We ran PET-OMat-S (machine-learned potential) on PdSe (space group P63/mmc) and found that its volume is 19 A^3/atom. Experiment gives PdSe (P42/mbc) a volume of 19.50 Å³/atom (153 K, diffraction).
When Ag3Cl2F (space group I4/mmm) is calculated with PET-MAD-S 1.6 (machine-learned potential), the volume is 19 A^3/atom.